compound; symmetry; system; theory; calculated bandgap energy [eV]; expt.
Sr2H2ClBr; P4mm, #99; pressure: 16 GPa; HSE06@PBE; 3.94; -
rock-salt LiBr; Fm-3m, #225; -; PBEsol0; 6.85; optical gap 7.2 eV (lowest absorption peak)